Q: What does rev-vdW-DF2 give for S3 V1 [Cmcm] (at a pressure of 1 GPa)?
A: The electronic DOS in a window of about ±0.2 eV centered on the Fermi energy is 0.371 states/eV per atom.

Task: estimate the LDA (VWN) result for Au2 Mn1 [I4/mmm].
Answer: calculated bandgap 0.00 eV

Experiment gives unstrained TiCrP (P-62m) a = 6.4, c = 3.29 Å (diffraction).
Task: estimate the r²SCAN result for TiCrP [P-62m] (+1.6% biaxial strain in the (0001) plane).
Answer: lattice parameter along the a axis 6.480 angstrom, lattice constant c 3.188 angstrom, density 5.622 g/cc, mean nearest-neighbour (NN) spacing 2.411 angstrom, shortest Cr nearest-neighbour distance 2.294 angstrom and longest Cr bond length in the first coordination shell 2.857 angstrom

Task: estimate the r2SCAN+rVV10 result for C$_{5}$H$_{4}$N$_{2}$O$_{2}$ [P2$_{1}$/m] (at a pressure of 2 GPa) (remark: doubtful).
Answer: electron effective mass m* 2.92 m₀

Q: What does HSE06 give for fergusonite LaNbO4 [C2/c] (+1.5% shear strain between [100] and [010])?
A: The mean nearest-neighbour (NN) spacing is 1.961 angstrom, the shortest Nb nearest-neighbour distance is 1.839 angstrom and the longest Nb bond length in the first coordination shell is 1.894 angstrom.

Task: estimate the r²SCAN result for Sr2Ca2MgCdP4 [Cm] (+2% uniaxial strain along [100]).
Answer: longest Sr bond length in the first coordination shell 3.254 angstrom and strain averaged over the two transverse directions -0.704 %

Q: What does r²SCAN give for Mn2Li3Au3 [Pmmm] (remark: not the ground state; without LO-TO splitting)?
A: The maximum zone-center phonon frequency (no LO-TO splitting) is 411 cm-1.

Q: What does r²SCAN give for Ca1 Co1 Sn2 [P4/nmm] (at a pressure of 6 GPa)?
A: The lattice parameter along the a axis is 4.212 angstrom, the lattice constant c is 9.390 angstrom, the density is 6.707 g/cc, the mean nearest-neighbour (NN) spacing is 2.759 angstrom and the avg. 1NN shell distance (Sn site) is 2.916 angstrom.

Task: estimate the r2SCAN+rVV10 result for Ag3 Cu1 Mo2 Te8 [F222].
Answer: mean atomic volume 30.9 A^3/atom

Q: What does PBEsol give for Mo1 Nb3 W4 [I4/mmm] (at a pressure of 10 GPa)?
A: The mean atomic volume is 15.6 A^3/atom.

Q: What does PBEsol give for Rb4IrS4 [C2/m] (remark: not the ground state)?
A: The polycrystalline longitudinal elastic wave velocity v$_{l}$ is 2.821 km/s, the polycrystalline shear wave velocity is 1.513 km/s and the Θ$_{D}$ (elastic) is 160.0 K.

Q: What does PBEsol give for Al1 Co12 Mo2 W1 [P-6m2]?
A: The mean atomic volume is 11.0 A^3/atom.

Task: estimate the PBEsol result for Pd4Mn5 [Immm] (remark: not the ground state).
Answer: net magnetization 2.16 Bohr magnetons per atom

Q: What does HSE06 give for Ge1 H12 Si1 Sr2 [R-3m] (biaxial ε$_{∥}$ = -1.2%, (0001) plane)?
A: The mean atomic volume is 9.9 A^3/atom.

Q: What does SG4 give for Ru4 Si1 V2 Zn1 [P4/nmm] (biaxial ε$_{∥}$ = +3%, (100) plane)?
A: The electronic DOS in a window of about ±0.4 eV centered on the Fermi energy is 0.390 states/eV per atom.

Q: What does r²SCAN give for O3 Pb1 Ru1 [Pnma] (at a pressure of 4 GPa)?
A: The electronic DOS in a window of about ±0.4 eV centered on the Fermi energy is 0.344 states/eV per atom, the spin polarization near E$_{F}$ is -63.31 % and the largest single-site spin moment (m$_{max}$) is 1.216 μ_B.

Task: estimate the r²SCAN result for As2 C2 Nb1 Zr5 [Amm2] (lattice parameters set to Ti$_{5}$NbC$_{2}$As$_{2}$ values) (remark: doubtful).
Answer: electronic DOS in a window of about ±0.2 eV centered on the Fermi energy 0.291 states/eV per atom

Q: What does PBEsol+DMFT give for Ni2 O3 [R-3m] (at a pressure of 4.5 GPa)?
A: The highest long-lived on-site d-electron moment in the paramagnetic (PM) phase is 0.279 μ_B, the largest instantaneous d-shell magnetic moment is 1.282 μ_B and the QP mass enhancement is 1.572.

Task: estimate the r²SCAN result for Cu2 S2 Se2 Si1 Zn1 [Fmm2] (at a pressure of 8 GPa).
Answer: electron effective mass m* 0.22 m₀

Q: What does rev-vdW-DF2 give for Ge1 I6 Pb2 [R-3m]?
A: The mean atomic volume is 41.4 A^3/atom.

Task: estimate the r2SCAN+D3(BJ) result for As2 O5 [P6$_{3}$/mmc].
Answer: electron effective mass m* 0.53 m₀

Q: What does SevenNet-0 (machine-learned potential) give for Cs1 Li3 S2 [P-4m2] (remark: without LO-TO splitting)?
A: The maximum zone-center phonon frequency (no LO-TO splitting) is 310 cm-1.

Q: What does rVV10 give for Cl1 Co1 Te1 [C2/m] (remark: doubtful)?
A: The electron effective mass m* is 0.66 m₀.

Q: What does LDA give for Ag1 Sc2 [I4/mmm]?
A: The electronic DOS in a window of about ±0.2 eV centered on the Fermi energy is 1.935 states/eV per atom and the ⟨v$_{F}$⟩ is 1.916 10⁵ m/s.